| crystal | space group | case | functional | volume [Å³/atom] | experiment |
|---|---|---|---|---|---|
| PbSi3 | C2/m, monoclinic | - | r2SCAN | 24.2 | - |
| CuNbO3 | R-3c | -1% biaxial strain in the (0001) plane | PBE | 11.2 | unstrained CuNbO3 (C2/m): volume = 13.54 Å³/atom (diffraction) |